Simulation summary

GGA-PBEsol predicts that the (110) surface of TaMo in Pm-3m (9.0 Å film) has a work function of 4.67 eV.
GGA-PBEsol gives the (10-10) surface of CoCuSn2 in P-3m1, #164 (6.9 Å thick film) a work function of 4.30 eV.
GGA-PBE predicts that the (100) surface of NbAs2 in C2/m, #12 (8.2 Å thick film) has a work function of 4.57 eV.
PBE+D3(BJ) predicts that a sheet of HfSTe in P3m1 (4 layers) (remark: doubtful) has a work function of 4.79 eV.
GGA-PBEsol gives the (11-20) surface of Ti4HgPbC2 in P-6m2, #187 (6.3 Å thick film) a work function of 3.67 eV.
PBE+D3(BJ) gives a 2D sheet of VSnS4 in P2/m, #10 (thickness 1 layer) a work function of 5.97 eV.
GGA-PBEsol gives Nb at the W position (Nb_{W}) in a sheet of WTe2 (1 out of 12) a work function of 4.92 eV.
DFT-LDA predicts that the (110) surface of CaH2 in Fm-3m, #225 (22.8 Å thick film) has a work function of 2.72 eV.
r2SCAN+SOC predicts that the (0001) surface of ScSn3 in P63/mmc, #194 (11.3 Å thick film) has a work function of 3.86 eV.
GGA-PBE gives the (100) surface of FeSeS in Pmn21, #31 (5.2 Å thick film) (remark: doubtful) a work function of 4.89 eV.
GGA-PBE gives the (10-10) surface of B6N3AsP2 in P31m, #157 (4.3 Å thick film) a work function of 5.19 eV.
GGA-PBE predicts that the (100) surface of SrNi2As2 in I4/mmm, #139 (8.3 Å thick film) has a work function of 4.00 eV.
rev-vdW-DF2 predicts that the (100) surface of CaMnCoP2 in I-4m2, #119 (5.7 Å thick film) (remark: doubtful) has a work function of 4.29 eV.
As measured, the (111) surface of Cu (Fm-3m) has a work function of 4.94 eV (fcc, single crystal, (111) face, photoemission). PBEsol+D3 predicts that the (111) surface of Cu in Fm-3m (12.6 Å film) has a work function of 4.56 eV.
GGA-PBE predicts that the (10-10) surface of Ti2NbCN2 in P-3m1 (10.6 Å film) has a work function of 3.83 eV.
GGA-PBEsol predicts that the (101) surface of RhPb2 in I4/mcm (6.6 Å film) has a work function of 4.08 eV.
r2SCAN+rVV10 predicts that a slab cut parallel to the (0001) plane of Ag2In3 (≈12 Å thick, In → Sn substitution at the outermost In sites) has a work function of 4.35 eV.
WC gives the (11-20) surface of CoNiSi4 in R-3m, #166 (9.4 Å thick film) a work function of 4.93 eV.
GGA-PBEsol gives In substituting for Sn in a sheet of SnSb2Te4 (1 in 4) a work function of 4.70 eV.
GGA-PBE predicts that the (11-20) surface of LiRh in P-6m2, #187 (7.9 Å thick film) has a work function of 3.44 eV.
DFT-LDA predicts that Sn at the Sb position (Sn_{Sb}) in a sheet of GeBiSbSe4 (1 out of 4) (remark: doubtful) has a work function of 5.47 eV.
GGA-PBEsol gives the (001) surface of Pd2Ni3 in Immm, #71 (13.5 Å thick film) a work function of 4.59 eV.
DFT-LDA gives a (110) film of LaCd (about 11 Å thick, with Hg for the outermost Cd) a work function of 3.21 eV.
Measurements on the (111) surface of Rh (Fm-3m) find a work function of 5.46 eV (single crystal, (111) face, recommended value from a review of measurements). r²SCAN gives the (111) surface of Rh (6.6 Å thick film) a work function of 5.04 eV.